Simulation summary

rocksalt HfN, -1% biaxial strain in the (111) plane; PBEsol; volume: 11.3 Å³ per atom [experiment: unstrained HfN (Fm-3m): volume = 11.53 Å³/atom (diffraction)]
CdGeAsSb (space group Cc), +2% biaxial strain in the (100) plane; LDA; lowest optical phonon at the zone centre (negative if imaginary): 41.81 cm⁻¹
Cd2AgInS4 (space group Cm); SCAN0; computed band gap: 2.06 eV
Pb2ScLiO6 (space group R3, #146), -0.8% uniaxial strain along [11-20]; PBEsol (remark: without LO-TO splitting); top optical phonon: 572 cm⁻¹
AlAgTaTi (space group Pmmm, #47); PBEsol (remark: doubtful: it relaxed to a cell whose proportions differ from the given one's by over 8%); bulk modulus: 147 GPa
W3VC4 (space group Pmm2); r2SCAN; electron-phonon coupling constant λ: 0.417; electrons' mean free path at 300 K: 5.914 nm
HfTiTe4 (space group P2/m), at 3 GPa; LDA; computed band gap: 0.00 eV
Al2Se5 (space group I4/m), -1% biaxial strain in the (001) plane; PET-MAD-S 1.6 (machine-learned potential); volume: 24.9 Å³ per atom
SnIn2Hf (space group I-4m2, #119); HISS; lowest optical phonon at the zone centre (negative if imaginary): 72.79 cm⁻¹
SrAg2InGe (space group Imm2); optB88-vdW; density of states within about 0.2 eV of the Fermi level: 0.400 states/eV per atom
GaRh2Hf (space group Immm, #71); HSE06; density of states within about 0.4 eV of the Fermi level: 0.216 states/eV per atom
Sr3BN3 (space group P4/mmm, #123); r2SCAN (remark: without LO-TO splitting); top optical phonon: 1697 cm⁻¹